Computed values

r²SCAN run on monoclinic Al5As7Ga3P (Pm), neutral native Ga interstitial, relative to the pure elements, supercell of 32 atoms finished: E_form = 3.4 eV
GGA-PBEsol run on tetragonal AuPd2Pt9 (P4/mmm), neutral antisite Pd on the Pt sublattice (site 2 of 4), supercell size: 24 atoms finished: DOS within ~0.4 eV of E_F = 1.478 states/eV per atom
GGA-PBEsol run on tetragonal MnRh4Ti3 (P4/mmm) (remark: not the ground state) finished: DOS within ~0.4 eV of E_F = 0.932 states/eV per atom, spin polarization P close to the Fermi level = -10.83 %, max. atomic spin moment m_s = 3.663 Bohr magnetons
MACE-MPA-0 (machine-learned potential) run on Ag9AuSn4 (P1), far pair finished: defect pairing energy (negative when pairing is favourable) = 0.003 eV
HSE12s+SOC run on monoclinic O7Sr2Ta2 (C2/m) finished: theoretical VBM–CBM gap = 6.4 eV; vs observed: O7Sr2Ta2 (Cmcm): band gap = 4.6 eV
DFT-LDA run on cubic Al12Mo (Im-3), Co on the Al site, dopant: Co, 4.17% finished: DOS within ~0.4 eV of E_F = 0.486 states/eV per atom
SCAN+rVV10 run on monoclinic I6MgPb2 (C2/m) finished: theoretical VBM–CBM gap = 2.7 eV
rMS-RPBEl run on CoPd, (0001) slab, around 8 Å thick, {111} surface in the parent cubic setting, substitutional Ru on the outermost Pd sites finished: work function = 5.2 eV